Computed values

When Na₄AuBiS₄ (C2/m, no. 12) is calculated with PET-MAD-S 1.6 (machine-learned potential), the volume is 24.5 Å³ per atom.
When PdNi3Si4 (Pm) is calculated with GFN1-xTB (tight binding) (remark: doubtful: it relaxed to a cell whose proportions differ from the given one's by over 8%), the volume is 14.4 Å³ per atom.
When WMoO₄ (P2/c, no. 13) is calculated with DFT-PBE, the volume is 11.1 Å³ per atom.
We ran PET-OMat-S (machine-learned potential) on TiNbP₂ (P6̄m2, no. 187) (under 6 GPa) and found that its volume is 18.4 Å³ per atom.
We ran PBE+D3(BJ) on Au₄Ga₄SSe₇ (P3m1, no. 156) (under 2 GPa) and found that its volume is 23.4 Å³ per atom.
When Co₄Ni₃Cu (Pmmm, no. 47) (-3% [010] uniaxial strain) is calculated with DFT (LDA), the volume is 10.1 Å³ per atom.
In the lab, unstrained Tl5Te3 (I4/mcm) shows a volume of 31.37 Å³/atom (diffraction). When Tl₅Te₃ (I4/mcm, no. 140) (biaxial ε∥ = -1%, (100) plane) is calculated with DFT-PBEsol, the volume is 30.3 Å³ per atom.
We ran PBE+D3(BJ) on TaReS₂Te₂ (P6̄m2, no. 187) and found that its volume is 20.0 Å³ per atom.
When ZnCdO₂ (Cm, no. 8) (biaxial ε∥ = -2%, (010) plane) is calculated with DFT-PBE, the volume is 14.2 Å³ per atom.
When Sr₂ZrCN₄ (C2/m, no. 12) is calculated with DFT-PBE, the volume is 14.0 Å³ per atom.
When CdSbSnBr (Pmmn, no. 59) (-0.75% [010] uniaxial strain) is calculated with DFT-PBEsol, the volume is 27.3 Å³ per atom.
When CdZnTe2 (R-3m) is calculated with SevenNet-l3i5 (machine-learned potential), the volume is 26.4 Å³ per atom.